First-principles data

trigonal ScGaAl₂N₄ (space group P3m1); rSCAN; conduction-band effective mass: 0.94 m0
rhombohedral TaMnMoP₃ (space group R3), at the lattice parameters of TaWMoP₃; r²SCAN; magnetization M: 0.48 μB per atom
hexagonal GaBNP (space group P-6m2), -2.4% biaxial strain parallel to (0001); HSE06@PBE; theoretical lowest direct band-gap energy E_dir: 0.762 eV
orthorhombic InNi₃F₇ (space group Imma); PBE+U; magnetization M: 0.00 μB per atom
cubic palladium (Pd) (space group Fm-3m); GGA-PBEsol; C44: 77.24 GPa [experimental value: C44 = 71.7 GPa (single crystal)]
Fe3In2 (space group R-3m); PET-OMat-S (machine-learned potential); formation energy from the elements: 0.11 eV per atom
rhombohedral Pt₄GeSi₃ (space group R3m); vdW-DF-C09; D(E) averaged from about 0.2 eV below to about 0.2 eV above E_F: 0.236 states/eV per atom
Zr3Ti2Si3 (space group P63/mcm); GGA-PBE; average volume per atom: 17.6 A^3/atom
tetragonal ZrWO₅ (space group I4mm); GGA-PBEsol; conduction-band effective mass: 0.43 m0
tetragonal Mo₃Al₅ (space group P4/mmm); GGA-PBE; theoretical band-gap energy: 0.00 eV
tetragonal LiSbSe₂ (space group I4₁/amd), +1.5% biaxial strain parallel to (100); r²SCAN; ΔE vs. the undeformed cell: 3.318 meV per atom; average in-plane stress (tensile positive): 1.557 GPa
hexagonal NaNbS₂ (space group P6₃/mmc); PET-MAD-S 1.6 (machine-learned potential); average volume per atom: 17.9 A^3/atom [experimental value: volume = 17.81 Å³/atom (diffraction)]
hexagonal TaTiC₂ (space group P-6m2); r²SCAN; formation energy from the elements: -0.18 eV per atom
monoclinic Sc₃SbSe₃Te₃ (space group Pm); LDA; directionally averaged hole effective mass (harmonic mean): 0.319 m0
zinc-blende cuprous bromide, +2% biaxial strain parallel to (111); GGA-PBE; unit-cell edge length a: 5.764 Å; theoretical density: 4.980 g cm⁻³; nearest-neighbor distance averaged over all atoms: 2.496 Å; shortest Cu nearest-neighbour distance: 2.496 Å; d_max from Cu to its first coordination shell: 2.497 Å [experimental value: unstrained CuBr (γ, F-43m): a = 5.69 Å (298 K), density = 5.137 g/cm³ (289 K, pycnometry)]
cubic rubidium calcium trichloride; LDA; Poisson's ratio from the Hill-averaged bulk and shear moduli: 0.297; polycrystalline longitudinal elastic wave velocity v_l: 4.420 km s⁻¹; transverse sound velocity v_t of the polycrystalline aggregate: 2.376 km s⁻¹; Debye temperature derived from elastic moduli: 258.8 K